MgSiP2 [Pna21] was studied in r2SCAN, where its optical dielectric constant equals 7.68, its lattice contribution to the permittivity ε_latt equals 2.37, its real part of the refractive index equals 2.77, its double refraction equals 0.058, its R (below Eg) equals 0.221 and its electronic polarizability volume equals 13.8 Å³ per formula unit. As measured, MgSiP2 (I-42d) has an electronic permittivity of 7.423 (single crystal, in the basal plane, ellipsometry).
HoPO4 [I41/amd] was studied in r2SCAN, where its optical dielectric constant equals 3.12, its lattice contribution to the permittivity ε_latt equals 5.32, its real part of the refractive index equals 1.77, its double refraction equals 0.097, its R (below Eg) equals 0.077 and its electronic polarizability volume equals 6.98 Å³ per formula unit.
CaAg(CO3)2 [No. 15] was studied in r2SCAN and HSE06 (remark: has imaginary modes), where its optical dielectric constant equals 5.01, its real part of the refractive index equals 2.24, its double refraction equals 1.169, its R (below Eg) equals 0.146, its electronic polarizability volume equals 16.8 Å³ per formula unit and its highest polar longitudinal optical phonon frequency equals 1626 cm⁻¹.
Within PBEsol+U, Ag3InF8 [No. 1] is found to have an optical dielectric constant of 3.18, a lattice contribution to the permittivity ε_latt of 2.51, a real part of the refractive index of 1.78, a double refraction of 0.314, a R (below Eg) of 0.079 and an electronic polarizability volume of 21.4 Å³ per formula unit.
dugganite-type Pb3Zn3V2TeO14 was studied in HSE06, where its optical dielectric constant equals 3.93, its real part of the refractive index equals 1.98, its double refraction equals 0.006, its R (below Eg) equals 0.109 and its electronic polarizability volume equals 39.6 Å³ per formula unit. Experiment gives Pb3Zn3V2TeO14 (cheremnykhite) a refractive index of 1.986 (at 589 nm, least principal value).
Fe2OF3 [No. 38] was studied in HSE06, where its optical dielectric constant equals 3.35, its real part of the refractive index equals 1.83, its double refraction equals 0.275, its R (below Eg) equals 0.086 and its electronic polarizability volume equals 7.30 Å³ per formula unit.
Within r2SCAN+U+rVV10 and HSE06, CrCl3 [C2/m] is found to have an optical dielectric constant of 3.70, a lattice contribution to the permittivity ε_latt of 1.28, a real part of the refractive index of 1.92, a double refraction of 0.235, a R (below Eg) of 0.100 and an electronic polarizability volume of 10.1 Å³ per formula unit. Experiment gives CrCl3 (C2/m) a refractive index of 2 (at 589 nm, only one index listed).
Within HSE06, MgCd2S3 [No. 36] is found to have an optical dielectric constant of 4.58, a real part of the refractive index of 2.14, a double refraction of 0.016, a R (below Eg) of 0.132 and an electronic polarizability volume of 19.0 Å³ per formula unit.
NiPdF6 [No. 148] was studied in HSE06, where its optical dielectric constant equals 3.38, its real part of the refractive index equals 1.84, its double refraction equals 0.055, its R (below Eg) equals 0.087 and its electronic polarizability volume equals 9.91 Å³ per formula unit.
TiTa3O6 [No. 148] was studied in HSE06, where its optical dielectric constant equals 7.86, its real part of the refractive index equals 2.80, its double refraction equals 0.233, its R (below Eg) equals 0.225 and its electronic polarizability volume equals 21.7 Å³ per formula unit.
Within HSE06, CsDyMo2O8 [No. 13] is found to have an optical dielectric constant of 3.32, a real part of the refractive index of 1.82, a double refraction of 0.054, a R (below Eg) of 0.085 and an electronic polarizability volume of 20.2 Å³ per formula unit.
Lu2CuB4O10 [P21/c] was studied in HSE06, where its optical dielectric constant equals 3.48, its real part of the refractive index equals 1.87, its double refraction equals 0.053, its R (below Eg) equals 0.091 and its electronic polarizability volume equals 16.2 Å³ per formula unit.
Sr5Si2N6 [No. 15] was studied in r2SCAN, where its optical dielectric constant equals 4.94, its lattice contribution to the permittivity ε_latt equals 15.2, its real part of the refractive index equals 2.22, its double refraction equals 0.032, its R (below Eg) equals 0.144 and its electronic polarizability volume equals 29.2 Å³ per formula unit.
Within HSE06, Ba2Pd(PO4)2 [No. 12] is found to have an optical dielectric constant of 2.83, a real part of the refractive index of 1.68, a double refraction of 0.121, a R (below Eg) of 0.065 and an electronic polarizability volume of 19.2 Å³ per formula unit.
Within r2SCAN, K2MoO3(SeO3) [No. 14] is found to have an optical dielectric constant of 2.95, a lattice contribution to the permittivity ε_latt of 5.47, a real part of the refractive index of 1.72, a double refraction of 0.079, a R (below Eg) of 0.070 and an electronic polarizability volume of 15.4 Å³ per formula unit.
Ag2GaBSe4 [No. 82] was studied in HSE06, where its optical dielectric constant equals 7.25, its real part of the refractive index equals 2.69, its double refraction equals 0.061, its R (below Eg) equals 0.210 and its electronic polarizability volume equals 28.3 Å³ per formula unit.
LiHoSe2 [No. 166] was studied in HSE06, where its optical dielectric constant equals 5.95, its real part of the refractive index equals 2.44, its double refraction equals 0.202, its R (below Eg) equals 0.175 and its electronic polarizability volume equals 13.6 Å³ per formula unit.
BaAg2O4 [No. 88] was studied in r2SCAN, where its optical dielectric constant equals 7.00, its lattice contribution to the permittivity ε_latt equals 4.31, its real part of the refractive index equals 2.64, its double refraction equals 0.572, its R (below Eg) equals 0.204 and its electronic polarizability volume equals 16.8 Å³ per formula unit.
Sr4SnS5 [No. 79] was studied in r2SCAN and r2SCAN+rVV10, where its optical dielectric constant equals 5.42, its lattice contribution to the permittivity ε_latt equals 15.0, its real part of the refractive index equals 2.33, its double refraction equals 0.082, its R (below Eg) equals 0.159 and its electronic polarizability volume equals 38.3 Å³ per formula unit.
Within r2SCAN, BaLa2PdO5 [P4/mbm] is found to have an optical dielectric constant of 5.24, a lattice contribution to the permittivity ε_latt of 24.0, a real part of the refractive index of 2.29, a double refraction of 0.093, a R (below Eg) of 0.153 and an electronic polarizability volume of 19.7 Å³ per formula unit.
Ti(PO4)F [No. 15] was studied in HSE06, where its optical dielectric constant equals 3.44, its real part of the refractive index equals 1.86, its double refraction equals 0.182, its R (below Eg) equals 0.090 and its electronic polarizability volume equals 8.98 Å³ per formula unit.
Ga2SiTe [I-42d] was studied in r2SCAN and r2SCAN+rVV10, where its optical dielectric constant equals 12.2, its lattice contribution to the permittivity ε_latt equals 2.27, its real part of the refractive index equals 3.49, its double refraction equals 0.032, its R (below Eg) equals 0.308 and its electronic polarizability volume equals 19.2 Å³ per formula unit.
Within HSE06, MgHgCd2S4 [No. 121] is found to have an optical dielectric constant of 5.17, a real part of the refractive index of 2.27, a double refraction of 0.011, a R (below Eg) of 0.151 and an electronic polarizability volume of 27.2 Å³ per formula unit.
NaInW2O8 [No. 13] was studied in r2SCAN, where its optical dielectric constant equals 4.00, its lattice contribution to the permittivity ε_latt equals 7.84, its real part of the refractive index equals 2.00, its double refraction equals 0.238, its R (below Eg) equals 0.111 and its electronic polarizability volume equals 17.7 Å³ per formula unit.